When tetragonal barium molybdate is calculated with optB86b-vdW, the bulk modulus is 64 GPa. In experiments on it, the bulk modulus is 56 GPa (scheelite, high-pressure synchrotron powder X-ray diffraction).

When skutterudite rhodium triarsenide is calculated with PBEsol, the bulk modulus is 132 GPa. Experiment gives it a bulk modulus of 130 GPa (skutterudite).

We ran B3LYP on Cs2AgVS4 in Fddd, No. 70 (using the r2SCAN-rVV10 relaxed structure) and found that its calculated band gap is 2.78 eV.

We ran B3LYP on vacancy-ordered double perovskite Cs2TeBr6 in Fm-3m (on the r2SCAN+rVV10 structure) and found that its calculated least direct gap is 3.20 eV.

We ran r2SCAN on chromium diantimonide in Pnnm, No. 58 and found that its cohesive energy is 2.93 eV per atom.

We ran B3LYP on antifluorite Li2S in Fm-3m and found that its lattice constant a is 5.721 Å. As measured, Li2S (Fm-3m) has a = 5.721 Å (cubic).

We ran rev-vdW-DF2 on monoclinic GaTe in C2/m and found that its formation energy is -0.33 eV/atom. In experiments on GaTe (C2/m), the formation enthalpy is -78.8 kJ/mol, or -0.40835 eV/atom (298 K, calorimetry).

We ran r2SCAN on zircon-type yttrium orthovanadate (r2SCAN-D4 optimized structure) (remark: of the electrons alone, at long wavelengths) and found that its refractive index is 1.99 and its birefringence is 0.188. When it is measured, the refractive index is 2.1 (tetragonal, single crystal, average index) and the size of the birefringence is 0.2225 (single crystal, at 633 nm, 298 K).

When Mn15Si26 in I-42d is calculated with AM05, the lattice constant a is 5.429 Å and the lattice constant c is 64.283 Å. When it is measured, a = 5.525 Å (298 K).

When α-diniobium carbide in Pnma, No. 62 is calculated with vdW-DF-cx, the formation energy is -0.57 eV/atom. In experiments on Nb2C (phase not stated), the formation enthalpy is -45.4 kcal/mol (298 K).

We ran r2SCAN+rVV10 on rhombohedral titanium trifluoride and found that its volume is 13.0 Å³/atom. Experimentally, it has a volume of 14.53 Å³/atom (diffraction).

When cubic barium stannate in Pm-3m, No. 221 is calculated with vdW-DF-cx, the isotropic shear modulus is 98.2 GPa, the isotropic Young's modulus is 242 GPa, the isotropic Poisson's ratio is 0.232, the elastic constant C11 is 285 GPa, the elastic constant C12 is 83.0 GPa and the elastic constant C13 is 83.0 GPa. As measured, it has a shear modulus of 99.9 GPa (cubic, ceramic, 298 K, about 95% dense), a Young's modulus of 244 GPa (ceramic, 298 K, 95% dense) and a Poisson's ratio of 0.22 (cubic, ceramic, 298 K, about 95% dense, derived from measured E and G).

When antifluorite lithium telluride in Fm-3m, No. 225 is calculated with r2SCAN+rVV10, the volume is 22.7 Å³/atom. In the lab, Li2Te (Fm-3m) shows a volume of 22.93 Å³/atom (diffraction).

We ran optB88-vdW on thallium lead iodide in Cmcm, No. 63 and found that its volume is 41.7 Å³/atom. Experimentally, it has a volume of 40.81 Å³/atom (diffraction).

When iridarsenite (IrAs2) in P21/c is calculated with PBE, the lattice constant a is 6.134 Å, the lattice constant b is 6.143 Å and the lattice constant c is 6.239 Å. Measurements on it find a = 6.055, b = 6.072, c = 6.159 Å (powder, on the paper's own axes).

When vacancy-ordered layered perovskite cesium bismuth bromide (using the r2SCAN-rVV10 relaxed structure) is calculated with r2SCAN0, the calculated least direct gap is 4.02 eV. As measured, it has an optical gap of 2.58 eV (layered vacancy-ordered triple perovskite, powder, 300 K, diffuse reflectance).

When CrB-type niobium monoboride is calculated with AM05, the formation energy is -0.87 eV/atom.

When cubic RbBH4 in F-43m is calculated with rVV10, the bulk modulus is 16 GPa. In experiments on RbBH4 (Fm-3m), the bulk modulus is 14.5 GPa.

We ran HSE06 on Ba3Gd2P4S16 in Pbcn, No. 60 (r²SCAN-relaxed geometry) and found that its calculated least direct gap is 3.44 eV.

When rock-salt europium telluride in Fm-3m, No. 225 is calculated with r2SCAN, the volume is 35.1 Å³/atom. When it is measured, the volume is 35.68 Å³/atom (diffraction).

We ran HSE06 on SbO2 in Pna21 and found that its volume is 13.0 Å³/atom. Experiment gives it a volume of 12.81 Å³/atom (diffraction).

When cubic perovskite potassium cobalt fluoride is calculated with r2SCAN0, the calculated least direct gap is 6.74 eV.

We ran r2SCAN+D4 on half-Heusler HfPdSn and found that its volume is 20.9 Å³/atom. Experiment gives HfPdSn (F-43m) a volume of 20.83 Å³/atom (diffraction).

When Ag2VI3O11 in Pbca, No. 61 (using the r2SCAN-rVV10 relaxed structure) is calculated with B3LYP, the calculated least direct gap is 2.38 eV.

We ran vdW-DF-cx on nickel phosphorus trisulfide in C2/m, No. 12 and found that its lattice constant a is 5.755 Å, its lattice constant b is 9.972 Å, its lattice constant c is 6.464 Å and its cell angle β is 106.74 degrees. In the lab, it shows a = 5.815, b = 10.087, c = 6.627 Å (monoclinic layered, powder XRD, on the paper's own axes).

When indium phosphide is calculated with r2SCAN+D3, the highest phonon at Γ with LO-TO splitting is 343 cm⁻¹ and the LO phonon at Γ is 343 cm⁻¹. In the lab, it shows a zone-centre LO phonon of 345 cm⁻¹ (bulk reference value).

We ran RPBE on gallium tribromide in P21/c, No. 14 (remark: it relaxed far from the starting structure) and found that its volume is 56.1 Å³/atom. When it is measured, the volume is 32.76 Å³/atom (diffraction).

When clinopyroxene LiCrGe2O6 in P21/c, No. 14 is calculated with rev-vdW-DF2, the isotropic shear modulus is 57.3 GPa, the isotropic Young's modulus is 146 GPa, the isotropic Poisson's ratio is 0.271, the elastic constant C11 is 191 GPa, the elastic constant C12 is 83.4 GPa and the elastic constant C13 is 70.7 GPa.

When RhGe in Pnma is calculated with r2SCAN0, the volume is 14.6 Å³/atom. When it is measured, the volume is 15.01 Å³/atom (diffraction).

When orthorhombic potassium sulfate is calculated with r2SCAN0, the calculated least direct gap is 8.63 eV.

We ran PBE+D3 on antifluorite magnesium plumbide and found that its lattice constant a is 6.802 Å. In experiments on it, a = 6.836 Å (antifluorite, 298 K).

We ran revPBE+D3 on cassiterite (tin dioxide) and found that its electronic permittivity is 4.68. In experiments on SnO2 (P42/mnm), the electronic permittivity is 4.1 (approximate value).